DFT results

Crystal & Space group & Case & Theory & Remark & Result & measured \\
\hline
orthorhombic platinum monogermanide & - & - & r²SCAN, for the best-conducting or the mean polarisation & above a zero of ε1 at 1.44 eV that is too damped to count & energy of the lowest-lying plasmon mode for the most conducting or the mean polarization 18.15 eV & - \\
Au3HfTe4 & #215 & - & HSE06 & without scattering by electrons; metallic, and in good metals electrons carry most of the heat; the lattice part leaves out scattering by electrons, so may be too high & κ_L along a at 300 K (HSE06, BTE) 1.46 W m⁻¹ K⁻¹; lattice thermal conductivity along the b axis at 300 K from the Boltzmann transport equation with HSE06 1.46 W m⁻¹ K⁻¹; phonon thermal conductivity along c at 300 K from Boltzmann transport calculations with the HSE06 hybrid functional 1.46 W m⁻¹ K⁻¹; average lattice thermal conductivity without isotope scattering at 300 K from the Boltzmann transport equation using HSE06 1.46 W m⁻¹ K⁻¹; HSE06 BTE lattice thermal conductivity κ_L in the best-conducting direction at 300 K 1.46 W m⁻¹ K⁻¹ & - \\
strontium lutetium oxide (SrLu2O4) & #63 & - & r2SCAN & - & lattice thermal conductivity κ_a at 300 K from r2SCAN BTE calculations 12.42 W m⁻¹ K⁻¹; component of the lattice thermal conductivity tensor along b at 300 K (DFT-r2SCAN, BTE) 7.98 W m⁻¹ K⁻¹; lattice contribution to the c-axis thermal conductivity at 300 K from Boltzmann transport theory at the r2SCAN level 6.34 W m⁻¹ K⁻¹; phonon MFP at 50% of cumulative κ_L at 300 K from the Boltzmann transport equation with r2SCAN 27.5 nm; direction-averaged phonon thermal conductivity of the isotopically pure crystal at 300 K from the Boltzmann transport equation with r2SCAN 8.93 W m⁻¹ K⁻¹; fractional four-phonon contribution to the inverse lifetime of heat-carrying phonons at 300 K from Boltzmann transport theory at the r2SCAN level 7.4 % & - \\
GdCdGa & #189 & - & r2SCAN & - & enthalpy of formation -0.6 eV atom⁻¹ & - \\
TbFe4C & #191 & - & r2SCAN & - & enthalpy of formation -0.1 eV atom⁻¹ & - \\
Ca2MgIrO6 & P21/c & - & HSE06 & - & calculated direct band gap 1.84 eV; calculated band gap including spin-orbit coupling 1.56 eV & - \\
RbSm2CuSe4 & #63 & - & HSE06 with independent particles & - & ion-clamped IPA dielectric constant computed on HSE06 bands 6.03; linear absorption coefficient at a wavelength of 248 nm from HSE06 hybrid-functional bands 62.97 per μm & - \\
Ho2Ni2Sn & #127 & - & r2SCAN & - & density ρ 9.79 g/cm³; ΔE vs. competing phases 19 meV per atom; density of states at the Fermi energy 0.54 per eV per atom & - \\
CuMgInTe3 & #8 & - & r²SCAN+rVV10 & - & lattice thermal conductivity κ_a at 300 K from r2SCAN BTE calculations 5.74 W m⁻¹ K⁻¹; component of the lattice thermal conductivity tensor along b at 300 K (DFT-r2SCAN, BTE) 7.20 W m⁻¹ K⁻¹; lattice contribution to the c-axis thermal conductivity at 300 K from Boltzmann transport theory at the r2SCAN level 5.52 W m⁻¹ K⁻¹; phonon MFP at 50% of cumulative κ_L at 300 K from the Boltzmann transport equation with r2SCAN 113.0 nm; direction-averaged phonon thermal conductivity of the isotopically pure crystal at 300 K from the Boltzmann transport equation with r2SCAN 6.29 W m⁻¹ K⁻¹; Γ_4ph/Γ_total of heat-carrying phonons (r2SCAN+vdW, 300 K) 18.9 % & - \\
LaAgSb2 & P4/nmm & (111) surface & r2SCAN & - & surface energy per unit area 0.8 J/m² & - \\
CuNbO3F & P-1 & - & Meep, on r²SCAN+U with the gap of HSE06 & - & wire-grid PER at 193 nm 27.8 dB; wire-grid polarizer transmittance at 193 nm 26 % & - \\
HfSe2 & P-3m1 & temperature: 600, bands: hse06, carriers: electrons, doping: 19 & perturbation theory (r²SCAN) & - & high-frequency dielectric constant used as input to AMSET 9.5 & - \\
ZnNiFe4O8 & F-43m & - & r²SCAN+U & - & lowest optical phonon frequency at Γ 122 cm-1 & - \\
Cd2SiS4 & #82 & temperature: 600, bands: hse06, carriers: electrons, doping: 19 & phonons at Γ and the response to a field (r²SCAN) & - & static dielectric constant used in AMSET 8.8; effective polar optical phonon energy 30 meV & - \\
calcium ferrite-type strontium indium oxide & - & - & HSE06 & - & HSE06 BTE lattice thermal conductivity κ_L in the best-conducting direction at 300 K 9.60 W m⁻¹ K⁻¹ & - \\
Li3Ga2 & #166 & - & phonons alone in r²SCAN, at 300 K & - & r2SCAN electron mean free path at 300 K 12.8 nm & - \\
ordered Cd0.8Zn0.2S & #160 & temperature: 300, mass of: Zn, mass: 200.6 & Boltzmann equation in r²SCAN, with Zn's mass set to 200.6 & - & coherence fraction κ_C/(κ_P + κ_C) at 300 K from r2SCAN BTE calculations with one element's mass modified 2.04 %; Γ_4ph/Γ_total of heat-carrying phonons at 300 K (r2SCAN, BTE, mass of one element changed) 23.3 %; phonon mean free path at 50% cumulative lattice thermal conductivity at 300 K (BTE, r2SCAN, one element's mass changed) 74.8 nm; κ_ph,a (300 K, r2SCAN BTE, modified mass for one atomic species) 6.47 W m⁻¹ K⁻¹; κ_l,b (300 K, BTE, r2SCAN, mass substitution on one element) 6.47 W m⁻¹ K⁻¹; κ_ph ∥ c (300 K, phonon BTE, DFT-r2SCAN, modified mass for one element) 5.42 W m⁻¹ K⁻¹ & - \\
orthorhombic lithium gallium sulfide & - & - & r²SCAN's bands fitted to HSE06's (with spin-orbit coupling) & - & HSE06 band gap of the underlying bands, including spin–orbit coupling 4.21 eV & - \\
Sr7W4O19 & C2/m & - & r²SCAN+rVV10 & - & density ρ 7.01 g/cm³; ΔE vs. competing phases -14 meV per atom; cohesive energy 6.39 eV atom⁻¹ & - \\
NaTa3N5 & #63 & (001)-oriented surface & r2SCAN & - & surface energy per unit area 1.3 J/m² & - \\
BiIn2Te3 & P-3m1 & - & r²SCAN+rVV10, with independent particles & - & extinction coefficient k of the film at 193 nm 1.87; film RI at 193 nm 1.15 & - \\
rock-salt dysprosium monoselenide & - & - & isotropic Eliashberg theory in r²SCAN & - & superconducting critical temperature T_c from the isotropic Eliashberg equations 4.9 K & - \\
cubic gallium(III) antimonide & - & - & AMSET without the carriers' screening of phonons (r²SCAN's bands fitted to HSE06's, with spin-orbit coupling) & - & Seebeck coefficient calculated with AMSET at 900 K and an electron concentration of 10¹⁹ cm⁻³ -308 uV/K; ratio of POP to total scattering rate for electrons in the pristine crystal at T = 900 K 48 % & - \\
CsCuHfTe3 & #63 & - & HSE06 & - & calculated direct band gap 0.38 eV; calculated band gap including spin-orbit coupling 0.18 eV & - \\
Dy2MgTiO6 & #14 & - & PBEsol & 4f moments left out & magnetization M 0.0 μ_B/atom & - \\
InSiS & R-3m & - & r²SCAN+rVV10 & - & magnetization M 0.0 μ_B/atom & - \\
Cu6As4S9 & #1 & - & r²SCAN+rVV10 & - & enthalpy of formation -0.3 eV atom⁻¹ & formation enthalpy = -434 kJ/mol (at 298 K, by electromotive force measurements) \\
vanadium(II) oxide (VO) & #59 & temperature: 300, mass of: O, mass: 32.0 & Boltzmann equation in the hybrid HSE06, with O's mass set to 32 & without scattering by spins & average lattice thermal conductivity at 300 K from the Boltzmann transport equation (HSE06, mass of one element changed) 63.43 W m⁻¹ K⁻¹; κ_L along the highest-κ_L direction with one element's mass modified (BTE, HSE06, 300 K) 76.72 W m⁻¹ K⁻¹; smallest eigenvalue of κ_lat (HSE06, phonon BTE, T = 300 K, one element's mass altered) 52.41 W m⁻¹ K⁻¹; κ_ph along the most conductive direction divided by κ_ph along the least conductive at 300 K (Peierls–Boltzmann equation, HSE06, one element's mass artificially changed) 1.46; average isotopically pure lattice thermal conductivity at 300 K (BTE, HSE06, atomic mass of one element changed) 63.60 W m⁻¹ K⁻¹; lattice thermal conductivity along the a axis at 300 K from the Boltzmann transport equation using HSE06, with the mass of one element altered 76.72 W m⁻¹ K⁻¹ & - \\
C40 niobium digermanide & - & (0001)-oriented surface & r2SCAN & - & surface energy per unit area 1.9 J/m² & - \\
Y2GaS & #63 & - & r²SCAN+rVV10 & - & phonon MFP at 50% of cumulative κ_L at 300 K from the Boltzmann transport equation with r2SCAN 47.6 nm; fractional four-phonon contribution to the inverse lifetime of heat-carrying phonons at 300 K from Boltzmann transport theory at the r2SCAN level 12.5 % & - \\
NbCoSi & #62 & - & r²SCAN, from the optical spectrum & - & Drude plasma frequency 1.63 eV & - \\
Na2PtSe2 & #36 & - & HSE06+D3 & - & calculated direct band gap 2.47 eV; calculated band gap including spin-orbit coupling 1.84 eV; density ρ 6.38 g/cm³; ΔE vs. competing phases -47 meV per atom & - \\